Calculated properties

At the r²SCAN level, Lu$_6$MgNi$_2$ (Immm) shows a magnetic moment per atom of 0.00 μ_B/atom. According to r²SCAN, NbRuB (Pmma) has a mass per unit volume of 9.33 g/cm^3, an energy above the convex hull of competing phases of 9 meV atom⁻¹, an atomisation energy per atom of 6.93 eV per atom and a density of states at the Fermi level of 0.52 per eV per atom. At the r²SCAN level, KFeSe$_2$ (Pna2$_1$) shows a largest site-resolved magnetic moment of 3.45 μB, a saturation magnetization of 0.00 T and an energy change from FM to the most stable non-FM ordering of -473.4 meV per magnetic atom. As measured, KFeSe2 (C2/c) has an ordered moment of 3 μB (powder, for Fe, neutron diffraction). According to PBE, ThMn12-type YFe$_{12}$ has a mass per unit volume of 7.57 g/cm^3, an energy above the convex hull of competing phases of 21 meV atom⁻¹, an atomisation energy per atom of 4.86 eV per atom and a density of states at the Fermi level of 1.02 per eV per atom. At the PBE level, Fe$_6$SiP$_2$ (P$\bar{6}$) shows a magnetic moment per atom of 1.14 μ_B/atom. According to r²SCAN+rVV10, HfVF$_8$ (C2/c) has a ΔH$_f$ of -3.58 eV per atom. At the HSEsol level, wurtzite MgTe shows an average volume per atom of 33.1 Å^3/atom. When it is measured, the volume is 32.42 Å³/atom (diffraction). At the r²SCAN+rVV10 level, VN$_3$S$_2$Cl$_2$ (P$\bar{1}$) shows an average volume per atom of 18.8 Å^3/atom. According to r²SCAN+U, CsMnTiOF$_5$ (Imma) has a computed energy gap of 2.39 eV. According to r²SCAN+U, MnV$_2$O$_6$ (I4/mmm) has a ΔH$_f$ of -2.27 eV per atom. Experiment gives MnV2O6 (C2/m) a formation enthalpy of -477.9 kcal/mol, or -2.303 eV/atom (powder, 298.15 K, from the elements, solution calorimetry). According to HSEsol, ZrCl$_2$ (Pnma) has an average volume per atom of 23.9 Å^3/atom. In the lab, ZrCl2 (R3m) shows a volume of 21.33 Å³/atom (diffraction). At the r²SCAN+U level, Mg2Cr(PO4)2 (P-1) shows a mass per unit volume of 3.00 g/cm^3 and an energy above the convex hull of competing phases of 32 meV atom⁻¹. According to r²SCAN+U, FeF$_4$ (P2$_1$2$_1$2) has a magnetic moment per atom of 0.00 μ_B/atom. At the r²SCAN level, Y2Ni11Al6 (R-3m) shows a computed energy gap of 0.00 eV. According to HSE06, Cu$_2$O (I4/mmm) has a computed smallest direct band-gap energy E$_g$,dir of 2.77 eV, a mass per unit volume of 5.62 g/cm^3 and an energy above the convex hull of competing phases of 106 meV atom⁻¹. Measurements on Cu2O (Pn-3m) find a band gap of 2.2 eV (direct) and a density of 6.14 g/cm³ (298 K). At the r²SCAN+rVV10 level, TlLaBr$_6$ (F222) shows a ΔH$_f$ of -1.31 eV per atom. At the r²SCAN level, Hf$_2$Co$_{11}$ (P$\bar{1}$) shows a ΔH$_f$ of 0.00 eV per atom. At the HSE06 level, Li$_2$HfN$_2$ (P4$_2$/nmc) shows a computed energy gap of 3.43 eV. According to optB86b-vdW, NaYSn (P6$_3$/mmc) has a ΔH$_f$ of -0.54 eV per atom. At the r²SCAN+rVV10 level, ThAsTe (I4/mmm) shows a bulk modulus B$_0$ of 81 GPa. At the r²SCAN level, Nd$_2$MoO$_4$(SeO$_3$)$_2$ (P$\bar{1}$) shows an average volume per atom of 14.6 Å^3/atom. As measured, it has a volume of 14.46 Å³/atom (293 K, diffraction). At the G0W0@r²SCAN level, Cs$_2$HfF$_6$ (Fm$\bar{3}$m) (start: r²SCAN) shows a minimum direct gap from r²SCAN-based G₀W₀ of 11.48 eV and a ΔE$_g$ (direct minus fundamental, G0W0 from r²SCAN) of 0.00 eV. According to HSE06, zinc-blende MgSe (F$\bar{4}$3m) has a computed smallest direct band-gap energy E$_g$,dir of 3.62 eV. When it is measured, the band gap is 4.0 eV (zincblende). According to r²SCAN+rVV10, Ta$_8$PdSe (P4/nmm) has a computed energy gap of 0.00 eV. According to r²SCAN, Be$_5$(BF$_4$)$_2$F$_8$ (C2) has an average volume per atom of 12.1 Å^3/atom. According to HSE06, BaSrMgWO$_6$ (F$\bar{4}$3m) has a computed smallest direct band-gap energy E$_g$,dir of 4.48 eV, a mass per unit volume of 6.84 g/cm^3 and an energy above the convex hull of competing phases of 10 meV atom⁻¹. According to r²SCAN, Mg(OH)F (Pnma) has an average volume per atom of 9.0 Å^3/atom. Experiment gives it a volume of 9.10 Å³/atom (diffraction). At the r²SCAN+U+rVV10 level, Cs$_2$MnPdCl$_6$ (P4/mmm) shows an average volume per atom of 25.5 Å^3/atom. At the r²SCAN+U level, K$_2$NiVBr$_6$ (P2$_1$/c) shows a ΔH$_f$ of -1.31 eV per atom. At the r²SCAN level, Lu$_2$ScTl$_3$ (P4/mmm) shows a largest site-resolved magnetic moment of 0.29 μB, a saturation magnetization of 0.00 T, a magnitude of the spin polarisation of the Fermi-level density of states of 0.0 % and an energy change from FM to the most stable non-FM ordering of -1 meV per magnetic atom. At the r²SCAN level, B2 Ir1 Os1 Y1 (F222) (ISPIN = 1) shows a ΔH$_f$ of -0.72 eV per atom. At the HSE06 level, Sr$_2$CoGa$_2$O$_7$ (P$\bar{4}$2$_1$m) shows a largest site-resolved magnetic moment of 3.12 μB and a saturation magnetization of 0.00 T.